When ordered Mg0.5Hg0.5Te (space group #115) is calculated with r2SCAN+rVV10, the electron effective mass m_n* (density of states) is 0.11 m_e, the conduction-band effective DOS at 300 K is 9e+17 cm^-3, the CB1–CB2 separation is 1.96 eV, the valence-band hole effective mass is 0.66 m_e, the DOS effective mass m*_DOS (holes) is 1.3 m_e and the hole effective density of states (Nv) at 300 K is 3.8e+19 cm^-3.

We ran r²SCAN on AgSn5 (space group Cmmm) and found that its lightness (L*) is 93, its a* (CIELAB colour) is 0.00, its CIELAB b* is -1 and its C* is 1.

When NaNdGa4Se8 (space group Fddd) is calculated with r2SCAN+rVV10, the minimum Ga–Se interatomic distance is 2.38 Å, the minimum Nd–Se interatomic distance is 3.09 Å and the minimum Na–Se interatomic distance is 3.12 Å.

When Y3Pt2Sn3 (space group P-62m) is calculated with r²SCAN, the Sn 5p orbital occupancy per atom is 2.8 and the band center ε_5p − E_F of occupied Sn states is -2.78 eV.

We ran r2SCAN+rVV10 on KNpS3 (space group Pm-3m) and found that its reflectance dip wavelength is 520 nm and its reflectance at the dip minimum is 22 %.

When iridium ditelluride (IrTe2) (space group #205) is calculated with HSE06, the computed band gap E_g is 0.00 eV. Measurements on IrTe2 (C2/m) find a band gap of 0 eV (a metal, no gap).

We ran r²SCAN on Ca2Zn5In (space group #63) (remark: metallic, and in good metals electrons carry most of the heat) and found that its B/G ratio is 2.09, its v_l is 4.15 km/s, its transverse sound velocity is 2.25 km/s, its mean acoustic wave velocity is 2.51 km/s, its Debye characteristic temperature is 273 K and its κ_ph,min is 0.64 W/(m·K).

We ran r²SCAN on Mg2Sn5 (space group #59) and found that its bandwidth of hyperbolic dispersion is 0.00 eV and its absorptive part ε_2 of the interband dielectric function averaged from 800 to 2500 nm is 83.

When Ba3Pd2In3 (space group #63) is calculated with r²SCAN, the ε_2 at 3 eV excluding the intraband (Drude) term is 7.6 and the ε_2 at 5 eV excluding the intraband (Drude) term is 3.0.

When Pt2ZnGa2 (space group #164) is calculated with r²SCAN (remark: metallic, and in good metals electrons carry most of the heat), the PBEsol Wiedemann-Franz electronic thermal conductivity κ_el at 300 K is 69 W/(m·K), the B/G ratio is 3.26, the v_l is 4.23 km/s, the transverse sound velocity is 1.97 km/s, the mean acoustic wave velocity is 2.22 km/s, the Debye characteristic temperature is 262 K and the κ_ph,min is 0.71 W/(m·K).

When HT-TiPtGe is calculated with r²SCAN, the ε_2 at 0.5 eV excluding the intraband (Drude) term is 39, the ε_2 at 0.75 eV excluding the intraband (Drude) term is 34, the ε_2 at 1 eV excluding the intraband (Drude) term is 39, the ε_2 at 1.25 eV excluding the intraband (Drude) term is 39, the ε_2 at 1.5 eV excluding the intraband (Drude) term is 33 and the ε_2 at 2 eV excluding the intraband (Drude) term is 22.

We ran r²SCAN on Mn6CoRu (space group #65) and found that its elastic constant C11 is 161 GPa, its elastic constant C12 is 103 GPa, its elastic constant C13 is 98.3 GPa, its elastic constant C22 is 212 GPa, its elastic constant C23 is 39.4 GPa and its elastic constant C33 is 205 GPa.

We ran r²SCAN on AgAuZn5 (space group P4/mmm) and found that its maximum ρλ over the transport axes is 9.56 ×10⁻¹⁶ Ω m².

We ran r²SCAN on LaIrAl (space group #62) and found that its real part of the relative permittivity at 633 nm is -0.64 and its absorptive part ε_2 of the complex permittivity for 633 nm light is 16.

When Ag7SiF12 (space group #148) is calculated with r²SCAN, the magnetization is 0.039 T and the P(E_F) is -62 %.

We ran r2SCAN+rVV10 on UP2O6F2 (space group P-3m1) and found that its largest spin magnetic moment in an atom-centered sphere is 1.68 μ_B.